rhombohedral Pd3Pu2Zn in R-3m was studied in PBEsol, where its magnetic moment equals 1.93 μB/atom.
Neutral zinc on the cobalt site (Zn_Co) (next to 4 Co and 6 Zn) in monoclinic CaCo5Zn7 in C2 (pure-element reservoirs, 26-atom supercell) was studied in PET-OMat-S (machine-learned potential), where its formation energy equals -0.37 eV.
Within r2SCAN+SOC, hexagonal AuHf3Sb2Zr3 (10-10) in P-62m (20.0 Å thick film) is found to have a work function of 4.01 eV.
Within AM05, strontium substituting for lanthanum (Sr_La) in tetragonal BaLa2S5Zn in I4/mcm (substituted fraction x = 1/8) (remark: doubtful: it includes the strain energy of another functional's geometry) is found to have a substitution energy of 2.01 eV.
rhombohedral BiKSe2 (11-20) in R3m (6.3 Å thick film) was studied in HSE06, where its theoretical smallest direct gap equals 1.821 eV. Measurements on bulk BiKSe2 (alloy, Fm-3m) find a band gap of 0.84 eV (diffuse reflectance).
tetragonal InSr4Zn in P4/mmm was studied in HSE06, where its theoretical band gap equals 0.00 eV.
tetragonal In3Mn2 in P4/m was studied in AM05 (remark: not the ground state), where its magnetic moment equals 1.46 μB/atom.
Within LDA, trigonal RhRu4 in P-3m1 is found to have a density of states within about 0.4 eV of the Fermi level of 0.923 states/eV per atom.
Within r2SCAN, orthorhombic Rh5V (010) in Cmmm (5.6 Å thick film) is found to have a theoretical band gap of 0.00 eV.
Within r2SCAN, orthorhombic Cl3FRb2V (100) in Immm (10.5 Å thick film) (remark: not the ground state) is found to have a magnetic moment of 0.43 μB/atom.
Within r2SCAN, monoclinic CuNiPd6 in C2/m is found to have a lattice constant a of 8.616 Å, a lattice constant b of 3.843 Å and a lattice constant c of 7.594 Å.
Within r2SCAN, the (10-10) surface of LiRhSe2 in P-3m1 (6.5 Å film) is found to have a surface energy of 0.80 J/m2.